Computed values

crystal & space group & system & experiment & functional & remark & result \\
\hline
Ni$_3$Al$_4$O$_9$ & C2/m, monoclinic & - & - & HSE06 hybrid DFT & - & calculated energy band gap 4.64 eV \\
Ag$_{12}$Ir$_{11}$AsS$_{24}$ & P$\bar{3}$m1, trigonal & - & - & r2SCANh & - & calculated energy band gap 0.80 eV \\
Ti4SiBi2 & I4/mcm & - & - & r2SCAN meta-GGA & the magnetic order is undecided & max. atomic moment 0.46 μ_B; saturation magnetic polarisation J$_s$ 0.00 T; spin polarization ratio at the Fermi energy (absolute value) 0.00 %; FM stabilisation energy against the most favourable competing order -8 meV per magnetic atom \\
WReBe$_4$ & P6$_3$mc, hexagonal & - & - & r2SCAN meta-GGA & - & ρ$_{calc}$ 11.21 g/cm3; cohesive energy per atom 5.51 eV/atom; density of states at the Fermi level 0.219 per eV per atom \\
Ta$_2$MnCo$_3$ & R$\bar{3}$m, rhombohedral & (10$\bar{1}$7) surface plane & - & r2SCAN meta-GGA & - & work function Φ 4.20 eV \\
indium monotelluride (InTe) & P2/m, monoclinic & - & InTe (tetragonal TlSe-type, I4/mcm): band gap 0.4 eV (77 K, scanning tunnelling spectroscopy) & HSE06 hybrid DFT & - & calculated smallest valence-to-conduction band separation at the same k-point 1.50 eV; calculated E$_g$ (with SOC) 1.39 eV \\
Zn4Ta2O9 & P-3c1 & - & - & r2SCAN+rVV10, averaged at 300 K & - & mean hole effective mass m$_h$* 1.61 mₑ \\
Rh$_7$Au$_5$Be$_{10}$ & R$\bar{3}$m, rhombohedral & - & - & r2SCAN meta-GGA & - & mean atomic volume 11.9 A^3/atom \\
magnesium pyrosulfate (MgS$_2$O$_7$) & P$\bar{1}$, triclinic & - & - & r2SCAN meta-GGA & - & bulk modulus K 38 GPa \\
NaU$_2$N$_3$ & P6$_3$/mmc, hexagonal & - & - & r2SCAN meta-GGA & - & calculated smallest valence-to-conduction band separation at the same k-point 0.07 eV \\
RbCu$_2$I$_3$ & Cmcm, orthorhombic & - & - & r2SCAN meta-GGA & - & rigidity modulus 7 GPa; Young's modulus E 18 GPa \\
cerium monosilicide (CeSi) & Pnma, orthorhombic & - & density 5.67 g/cm³ (X-ray density) & r2SCAN meta-GGA & - & ρ$_{calc}$ 5.71 g/cm3; cohesive energy per atom 5.06 eV/atom; density of states at the Fermi level 1.019 per eV per atom \\